First-principles data

PET-MAD-S 1.6 (machine-learned potential) predicts that Al3InSb2P2 in P3m1 (+1% uniaxial strain along [1-100]) has a lowest zone-center optical phonon frequency (negative if imaginary) of 42.73 1/cm.
PBEsol predicts that Al3Co2 in P-3m1 has an E_f of -0.45 eV per atom.
r2SCAN predicts that SnCrO2 in P63/mmc (+1.5% biaxial strain in the (11-20) plane, other dimensions held) has a net spin moment of 0.75 μB/atom.
PET-MAD-S 1.6 (machine-learned potential) gives InLi2CaS4 in I-42m an E_f of -1.28 eV per atom.
N12 predicts that CoAg2SiO4 in I-42m has a net spin moment of 0.38 μB/atom.
PET-OMat-S (machine-learned potential) predicts that Ru2Pt3 in R-3m (+1.6% biaxial strain in the (0001) plane) has a volume of 15.2 A^3/atom.
PET-OMat-S+D3(BJ) (machine-learned potential) gives CaBaPH in P63mc a Voigt–Reuss–Hill shear modulus of 16.24 GPa, a Young's modulus E in the Hill approximation of 42.09 GPa, a second-order elastic constant C11 of 65.26 GPa, a second-order elastic constant C12 of 30.16 GPa, a second-order elastic constant C13 of 27.96 GPa and a second-order elastic constant C33 of 32.17 GPa.
EAM (force field) gives L10 FeNi in P4/mmm (+1.5% uniaxial strain along [100]) a volume of 10.4 A^3/atom. When unstrained FeNi (P4/mmm) is measured, the volume is 11.49 Å³/atom (diffraction).
SevenNet-0 (machine-learned potential) gives RhY2 in R-3m (on the lattice of La2Rh) (remark: without LO-TO splitting) a maximum zone-center phonon frequency (no LO-TO splitting) of 147 1/cm.
PBEsol predicts that paramontroseite vanadium(IV) oxide (+2% biaxial strain in the (001) plane) has a lowest zone-center optical phonon frequency (negative if imaginary) of -58.47 1/cm.
PBEsol gives WO3 in Pbcn (at 3 GPa) a lowest zone-center optical phonon frequency (negative if imaginary) of -48.45 1/cm.
PBEsol gives AlGaPSb in Pmc21 a volume of 24.2 A^3/atom.
MS0 predicts that NaKS in P4/nmm has a volume of 25.5 A^3/atom.
optB88-vdW gives PtTa5 in C2/m (-0.75% biaxial strain in the (100) plane) a volume of 17.5 A^3/atom.
PBEsol gives ordered ZnSe0.125Te0.875 in P3m1 (-2% biaxial strain in the (10-10) plane) (remark: without LO-TO splitting) a maximum zone-center phonon frequency (no LO-TO splitting) of 231 1/cm.
SCAN gives NiSi (nickel monosilicide) in P4/nmm (remark: doubtful: it includes the strain energy of another functional's geometry) an E_f of -0.44 eV per atom. When NiSi (Pnma) is measured, the formation enthalpy is -86.3 kJ/mol.